formula; symmetry; case; theory; remark; result; observed
SeS₂; P1; substitutional I on the S site (site 1 of 4), with 6.25% iodine; PBEsol+D3(BJ); -; computed HOMO-LUMO energy gap ΔEHL 0.421 eV; -
Ge2SeTe; Pmc21; sheet, 1 layer; HSE12; -; computed minimum vertical band gap 1.432 eV; -
WMoS2Se2; Pmc21; sheet, 1 layer; HSE12; -; CBM depth below vacuum 3.8 eV; -
Ga₃Al₅P₅Sb₃; Pmm2; -; N12-SX; -; "computed largest energy gap near the Fermi level 1.407 eV; computed HOMO-LUMO energy gap ΔEHL 1.407 eV"; -
LaPdZn; Pnma; -; HSE06; -; enthalpy of formation -0.8 eV atom⁻¹; -
Mg₄NiZn; Fmmm; substitutional Cd on the Mg site (site 2 of 2), 1 of 16 replaced; optB88-vdW; -; DOS within ~0.4 eV of EF 0.407 states/eV per atom; -
(110)-oriented Ag₅Al₂ surface; I4/mmm; 10.8 Å thick film; r2SCAN+D3(BJ)-ATM; -; work function 4.4 eV; -
La₃LuCr₄C₂Si₄; Amm2; -; PBEsol; -; "DOS within ~0.4 eV of EF 0.849 states/eV per atom; energy relative to the composition-weighted average of La₂Cr₂CSi₂ and Lu₂Cr₂CSi₂ in their I4/mmm forms 13.66 meV/atom"; -
Zn₅SSe₂Te₂; I-4m2; -; PBEsol; -; enthalpy of formation -0.6 eV atom⁻¹; -
BaMg2Au2; I4/mmm; Ag substituting for Au, 1 in 10; r2SCAN; -; DOS within ~0.4 eV of EF 0.481 states/eV per atom; -
Ti₆PdSb; Pm-3; substitutional Co on the Pd site, 1 of 4 replaced; r2SCAN; doubtful: the average over energy may be far from the value at the Fermi level itself, and can even change the other way; DOS within ~0.4 eV of EF 1.083 states/eV per atom; -
Y5PdIn4; P4/mmm; (110) surface, 7.4 Å film; LDA; doubtful: it includes the strain energy of another functional's geometry; surface energy per unit area 1.2 J/m²; -
(0001)-oriented TiAl surface; R-3m; 9.1 Å thick film; r2SCAN+D3(BJ)-ATM; -; computed band gap 0.0 eV; bulk TiAl (phase not stated): band gap 0 eV (metallic, no gap)
Hf₃PtAl₃Ge₂; P-62m; -; HSE06; doubtful: it includes the strain energy of another functional's geometry; enthalpy of formation -0.7 eV atom⁻¹; -
WPd₃Cu₂; P4/mmm; substitutional Ti on the W site, 1 of 4 replaced; r2SCAN; -; DOS within ~0.4 eV of EF 0.606 states/eV per atom; -
CoAsS; Pmn21; -; PET-OMat-S (machine-learned potential); -; mean atomic volume 15 Å3/atom; CoAsS (Pca21): volume 14.51 Å³/atom (diffraction)